Computed values

HfTi₂SiO₈ (P2/m, No. 10)
functional: r²SCAN
calculated widest gap in the density of states around E_F: 2.101 eV
calculated HOMO-LUMO gap: 2.101 eV

ceria (CeO₂)
functional: CHGNet 0.3.0 (machine-learned potential)
atomic volume: 13.6 Å³/atom
experiment: volume = 13.18 Å³/atom (298 K, diffraction)

WMoPd4 (P4/mmm)
functional: GGA-PBEsol
electronic DOS in a window of about ±0.2 eV centered on the Fermi energy: 0.810 states/eV per atom
polycrystalline shear modulus in the Voigt-Reuss-Hill approximation: 105.3 GPa
Hill-averaged Young's modulus: 275.2 GPa
C11: 426.5 GPa
C12: 115.5 GPa
C13: 176.2 GPa

RbAg₃Se₂ (C2/m, No. 12), neutral Ag on the Se site (Ag_Se) (site 1 of 2), simulation box of 36 atoms
functional: HSE
calculated widest gap in the density of states around E_F: 0.976 eV
calculated HOMO-LUMO gap: 0.000 eV

AgAlO₂ (Pna2₁, No. 33), Li replacing Ag (Li_Ag), substitution level 1/8
functional: HSE
calculated widest gap in the density of states around E_F: 2.536 eV
calculated HOMO-LUMO gap: 2.536 eV
experiment: undoped AgAlO2 (Pna21): band gap = 2.83 eV

Mg2Zn3S3Te2 (R3m), (11-20) surface, 4.1 Å film
functional: MS1
EA: 2.67 eV

ScZnIn (P6₃mc, No. 186), neutral Sc monovacancy (V_Sc), 36 atoms per supercell, pure elements as reference
functional: vdW-DF2
remark: doubtful: it includes the strain energy of another functional's geometry
E_f: 1.48 eV

orthorhombic BaGe₂, Sr replacing Ba (Sr_Ba) (9-fold site), substitution level 1/16
functional: r2SCAN+D3(BJ)
substitutional energy: 0.17 eV

RhSbS (P213), (001) surface, 12.0 Å film
functional: mTASK
calculated E_g^dir: 0.734 eV

Ba3CaFe2O9 (P-3m1), In substituting for Fe, 1 in 4
functional: r²SCAN
cell length a: 5.735 Å
unit cell dimension c: 7.250 Å
average distance from the dopant site to its 6 nearest neighbors: 2.133 Å
change in average atomic volume: 4.928 %

Ta₄N₅(100) surface (I4/m, No. 87), 10.2 Å slab
functional: HSE
WF: 2.93 eV

SrSnS₂ (P2₁/m, No. 11)
functional: GGA-PBEsol
separation of the closest pair of atoms: 2.729 Å

InAl₆Sb₇ (R3m, No. 160)
functional: HSE
calculated widest gap in the density of states around E_F: 1.435 eV
calculated HOMO-LUMO gap: 1.435 eV

NbPd₆Cu (P4/mmm, No. 123), neutral Pd monovacancy (V_Pd) (next to 4 Nb and 8 Pd), 32 atoms per supercell, pure elements as reference
functional: DFT-LDA
remark: doubtful: it includes the strain energy of another functional's geometry
E_f: 2.24 eV

GeAs₂Te₄ (R3̄m, No. 166), B replacing Ge (B_Ge), substitution level 1/4
functional: DFT-LDA
remark: doubtful: it includes the strain energy of another functional's geometry
substitutional energy: 2.71 eV

Y₆VO₁₂ (R3̄, No. 148), neutral interstitial Cu (Cuᵢ), 38 atoms per supercell, pure elements as reference
functional: GGA-PBEsol
E_f: -0.94 eV